[AM05+U] BiFeO3 (R-3c): average volume per atom = 12 Å³ per atom [lab value: BiFeO3 (R3c): volume 12.46 Å³/atom (298 K, diffraction)]